Within rVV10, elemental phosphorus [P2/m] is found to have a volume of 20.8 Å³ per atom. In experiments on P (Cmce), the volume is 19.03 Å³/atom (293 K, diffraction). Within HSE, YScZr [P3m1] is found to have a volume of 27.0 Å³ per atom. Ti₂Ge₅C₇ [R3m] was studied in r2SCAN+D3(BJ)-ATM, where its volume equals 12.2 Å³ per atom. Ti₄W [I4/m] was studied in r²SCAN, where its volume equals 16.9 Å³ per atom.